- Ga₂AlBN₄ (P4̄2m, No. 111), +2.25% biaxial strain in the (001) plane, other dimensions held: r²SCANh theoretical E_gap 3.84 eV
- InAl2Sb2As (I-4m2): PBE0@PBE theoretical E_gap 1.61 eV
- rutile GeO2 (P42/mnm), +1.5% biaxial strain in the (001) plane: HSE06@PBE theoretical E_gap 3.27 eV [experimental value: unstrained GeO2 (rutile, P42/mnm): band gap 4.68 eV (10 K, optical absorption)]
- M-YNbO₄: PBE0@PBE theoretical E_gap 6.28 eV [experimental value: band gap 4.1 eV]
- zinc-blende CdTe (F-43m), +1% biaxial strain in the (001) plane: HSE06@PBE theoretical E_gap 1.37 eV [experimental value: unstrained CdTe (F-43m): band gap 1.47 eV (direct)]
- CsO3Cl (R3m), on the lattice of RbO3Cl: PBEsol theoretical E_gap 4.95 eV
- ZnInAlO₄ (R3m, No. 160): PBEsol theoretical E_gap 1.83 eV
- hexagonal Na3P (P63/mmc), -1% biaxial strain in the (0001) plane: PBEsol theoretical E_gap 0.48 eV
- ZnTe (F4̄3m, No. 216), +1% uniaxial strain along [111]: HSE06@PBE theoretical E_gap 2.15 eV [experimental value: unstrained ZnTe (F-43m): band gap 2.2 eV (approximate)]
- zinc-blende CdS (F4̄3m, No. 216), at 2 GPa: GW (G0W0 from PBEsol) theoretical E_gap 1.98 eV [experimental value: CdS (sphalerite, F-43m) at ambient pressure: band gap 2.4 eV]
- half-Heusler HfNiSn: GW (G0W0 from PBE) theoretical E_gap 0.96 eV [experimental value: band gap 0.49 eV (roughly, above 200 K, from the activation of conduction, on a single crystal)]
- O3-NaScO2 (R-3m): GW (G0W0 from PBEsol) theoretical E_gap 6.50 eV
- body-centered cubic V, -0.75% biaxial strain in the (110) plane: optB88-vdW theoretical E_gap 0.00 eV [experimental value: unstrained V (Im-3m): band gap 0 eV (a metal, no gap)]
- LuAuGe (P63mc), +4.5% biaxial strain in the (0001) plane: PBE theoretical E_gap 0.00 eV
- In₂GaAlN₄ (P4̄2m, No. 111): WC theoretical E_gap 0.76 eV
- GaAl2P2As (I-4m2): GW (G0W0 from PBE) theoretical E_gap 2.13 eV
- AlBP₂ (P3m1, No. 156), +1% biaxial strain in the (11-20) plane: GW (G0W0 from PBE) theoretical E_gap 1.00 eV
- Ga₃PAs₂ (I4̄m2, No. 119): PBEsol theoretical E_gap 0.83 eV
- Al2BP3 (I-4m2), -0.5% uniaxial strain along [100]: HSE06 theoretical E_gap 1.56 eV
- zinc-blende GaP (F4̄3m, No. 216), -2.4% biaxial strain in the (001) plane: PBE+D3(BJ) theoretical E_gap 1.41 eV [experimental value: unstrained GaP (F-43m): band gap 2.26 eV (300 K)]
- tetragonal ZrO₂, at 2.5 GPa: HSEsol theoretical E_gap 5.68 eV [experimental value: ZrO2 (tetragonal, P42/nmc) at ambient pressure: band gap 5.8 eV]
- CaMg₂Bi₂ (P3̄m1, No. 164): HSE06@PBE theoretical E_gap 1.17 eV
- antifluorite K2Se (Fm-3m), on the lattice of K2S: GW (G0W0 from PBE) theoretical E_gap 3.99 eV
- antifluorite Na₂Se (Fm3̄m, No. 225): mBJ theoretical E_gap 4.21 eV
- ordered Ge₀.₂₅Si₀.₇₅ (Fmm2, No. 42), +1% uniaxial strain along [100]: HSE06 theoretical E_gap 0.70 eV
- ordered AlP₀.₅As₀.₅ (P3m1, No. 156), +1.2% biaxial strain in the (0001) plane: HSE06 theoretical E_gap 2.42 eV
- ZnO (F4̄3m, No. 216), +4.5% biaxial strain in the (111) plane, other dimensions held: HSE06@PBE theoretical E_gap 2.15 eV [experimental value: unstrained ZnO (zinc blende, F-43m): band gap 3.27 eV]
- SnPb₃Te₄ (Pm3̄m, No. 221): HSE06 theoretical E_gap 0.34 eV
- zinc-blende BeSe (F4̄3m, No. 216): GW (G0W0 from PBEsol) theoretical E_gap 3.70 eV [experimental value: band gap 4.3 eV (adamantine, 300 K)]
- Zn2STe (R3m), -1.5% uniaxial strain along [0001]: LDA theoretical E_gap 0.36 eV [experimental value: unstrained ZnS0.5Te0.5 (alloy): band gap 2.36 eV]
- B1 ScAs, at 15 GPa: PBEsol theoretical E_gap 0.00 eV [experimental value: ScAs (Fm-3m) at ambient pressure: band gap 0 eV (metallic, no gap)]
- WNb (Pm3̄m, No. 221), on the lattice of WMo: PBE theoretical E_gap 0.00 eV